DFT results

Crystal  Symmetry  measured  Theory  Atomic volume [A^3/atom]
rhombohedral Fr<sub>4</sub>CdP<sub>2</sub>  R-3m  -  r²SCAN+rVV10  46.1
tetragonal Ni<sub>2</sub>RhH<sub>3</sub>  I4/mmm  -  r²SCAN  6.9
FeSeS  P213  -  r²SCAN  14.6
hexagonal RbAuH<sub>2</sub>  P6<sub>3</sub>/mmc  -  r²SCAN  24.9
wurtzite-derived Zn2SbN3  Cmc21  -  HSE06  12.9
orthorhombic K<sub>2</sub>Sb<sub>3</sub>  Fmmm  -  r²SCAN+rVV10  37.6
monoclinic UB<sub>2</sub>O<sub>6</sub>  C2/c  volume = 12.85 Å³/atom (diffraction)  r²SCAN+rVV10  12.4
orthorhombic Zn<sub>5</sub>Ga  Cmmm  -  r²SCAN  14.8
hexagonal Li<sub>2</sub>PtSi<sub>3</sub>  P6<sub>3</sub>/mmc  -  r²SCAN  14.4
monoclinic NaGeTaO<sub>5</sub>  C2/c  volume = 12.88 Å³/atom (295 K, diffraction)  HSE06  13.0
tetragonal BaGa<sub>3</sub>Ge  I4mm  -  r²SCAN  22.7
orthorhombic GaTeCl  Pnnm  volume = 28.80 Å³/atom (diffraction)  rev-vdW-DF2  28.9